When Sr$_3$Li$_4$Si$_2$N$_6$ (space group C2/m) (site: Sr1) is calculated with an estimate of Ce³⁺'s light (PBEsol ΔSCF and a learned potential's force constants), the estimated ΔE$_{Stokes}$(Ce³⁺) is 0.17 eV and the estimated bandwidth of each component of the Ce³⁺ emission doublet at 300 K is 171 meV.
We ran r2SCAN meta-GGA on ErCoSi (space group P4/nmm) (remark: 4f moments left out) and found that its largest atom-resolved magnetic moment is 0.86 μB, its saturation magnetization is 0.00 T, its absolute value of the spin polarization at E$_F$ is 0.00 % and its energy of the lowest non-ferromagnetic order relative to the ferromagnetic state is -13.7 meV per magnetic atom.